crystal & space group & case & functional & remark & result & lab value \\
\hline
antiperovskite Ca$_{3}$GeN & - & - & r2SCAN & - & density of states N(E) averaged over approximately E$_{F}$ ± 0.2 eV 0.712 states/eV per atom; Hill shear modulus 40.47 GPa; Young's modulus (Voigt–Reuss–Hill average) 99.40 GPa; C11 105.7 GPa; C12 38.52 GPa; C44 45.83 GPa & - \\
ordered CdS$_{0.5}$Se$_{0.5}$ & No. 115 & (001) in-plane biaxial strain of -0.8% & HSE06@PBE & - & calculated lowest direct band-gap energy E$_{dir}$ 1.619 eV & - \\
boron nitride & No. 187 & (0001) in-plane biaxial strain of -2% & GFN1-xTB (tight binding) & - & strain energy E$_{s}$ 26.40 meV per atom; direction-averaged in-plane stress σ$_{ip}$ (positive for tension) -23.95 GPa & - \\
CuAl6 & R-3 & - & PET-MAD-S 1.6 (machine-learned potential) & - & cell volume per atom 15 Å³ per atom & - \\
Al$_{3}$PN$_{2}$ & No. 36 & - & PBEsol & - & ΔE$_{f}$ -1.1 eV per atom & - \\
ordered Ga$_{0.5}$In$_{0.5}$N & No. 160 & - & r2SCAN & - & hole effective mass (harmonic mean over directions) 0.202 mₑ & - \\
Y$_{2}$B & No. 166 & - & PW91 & - & density of states N(E) averaged over approximately E$_{F}$ ± 0.2 eV 1.744 states/eV per atom; average v$_{F}$ 1.670 10⁵ m/s & - \\
CsCl-type MgPd & - & - & EAM (force field) & - & cell volume per atom 18 Å³ per atom & volume = 15.19 Å³/atom (diffraction) \\
CuAu-ordered GaAlAs2 & P-4m2 & -2.4% uniaxial strain along [001] & SevenNet-l3i5 (machine-learned potential) & - & strain energy E$_{s}$ 2.191 meV per atom; uniaxial stress (tension positive) -1.189 GPa & - \\
MgInAlO$_{4}$ & No. 160 & - & RPBE & - & ΔE$_{f}$ -2.2 eV per atom & - \\
cadmium chloride & No. 166 & P = 3 GPa & PBE+D3(BJ) & - & calculated bandgap 3.4 eV & CdCl2 (R-3m) at ambient pressure: band gap = 6.4 eV (single crystal, near-normal-incidence reflectance) \\
wurtzite ZnS & P63mc & -0.8% biaxial strain in the (0001) plane & PBE & - & strain energy E$_{s}$ 1.187 meV per atom; direction-averaged in-plane stress σ$_{ip}$ (positive for tension) -1.162 GPa & - \\
wurtzite zinc telluride & - & P = 1.5 GPa & PBEsol & - & cell parameter a 4.239 angstrom; unit cell dimension c 6.986 angstrom; theoretical density 5.895 g/cm3; mean nearest-neighbour distance 2.603 angstrom; shortest center-to-vertex distance in the Zn coordination polyhedron 2.603 angstrom; d$_{max}$ from Zn to its first coordination shell 2.607 angstrom & ZnTe (F-43m) at ambient pressure: density = 5.64 g/cm³ (300 K); ZnTe (wurtzite, P63mc) at ambient pressure: a = 4.31, c = 7.09 Å (298 K) \\
zircon-type lutetium arsenate & - & - & r2SCAN & doubtful: it includes the strain energy of another functional's geometry & ΔE$_{f}$ -2.6 eV per atom & - \\
Ba2BiTaO6 & R-3 & - & HSE06@PBE & - & calculated bandgap 3.7 eV & Ba2BiTaO6 (R-3): band gap = 3.2 eV (film, 40 nm, optical absorption) \\
CdZn$_{2}$SeTe$_{2}$ & No. 119 & - & Stillinger-Weber (force field) & - & lowest zone-centre optic mode frequency (negative when imaginary) 70.75 cm-1 & - \\
2H-silver cobalt oxide & - & - & PET-OMat-S+D3(BJ) (machine-learned potential) & - & κ$_{l}$,avg (300 K) 75.38 W m-1 K-1; phonon thermal conductivity perpendicular to the c-axis at 300 K 92.70 W m-1 K-1; phonon thermal conductivity along the c-axis at 300 K 40.76 W m-1 K-1; direction-averaged lattice contribution to the thermal conductivity at 300 K with every element isotopically pure 76.93 W m-1 K-1 & - \\
halite (sodium chloride) & - & P = 2 GPa & revPBE & - & electron band mass 0.40 mₑ & - \\
Nb$_{2}$AsC MAX phase & - & - & rev-vdW-DF2 & - & density of states N(E) averaged over approximately E$_{F}$ ± 0.2 eV 0.359 states/eV per atom & - \\
zinc-blende copper(I) iodide & - & - & PET-OMAD-S (machine-learned potential) & - & bulk modulus B$_{0}$ 49 GPa & bulk modulus = 36.6 GPa (powder, high-pressure neutron diffraction) \\
YAlN2 & P3m1 & - & PBEsol & - & lowest zone-centre optic mode frequency (negative when imaginary) 170.0 cm-1; mean clamped-ion dielectric constant 6.252; polarization-averaged long-wavelength refractive index 2.501; optical birefringence (extraordinary minus ordinary) -0.136 & - \\
PbSn$_{2}$ & No. 225 & same cell size and shape as PtSn$_{2}$ & SCAN & - & average v$_{F}$ 13.49 10⁵ m/s & - \\
β-brass (CuZn) & - & (111) in-plane biaxial strain of -1% & MACE-MPA-0 (machine-learned potential) & - & cell volume per atom 13 Å³ per atom & unstrained CuZn (Pm-3m): volume = 12.77 Å³/atom (diffraction) \\
cesium silver bismuth bromide & No. 225 & P = 6 GPa & PET-OMAD-S (machine-learned potential) & - & cell volume per atom 30 Å³ per atom & - \\